{"formula": "BaCoO2", "sg": "P4/nmm", "xc": "DFT (r2SCAN)", "remark": "not the ground state", "atomic volume [Å³ per atom]": 14.9, "experimental value": "BaCoO2 (P3121): volume = 16.62 Å³/atom (diffraction)"}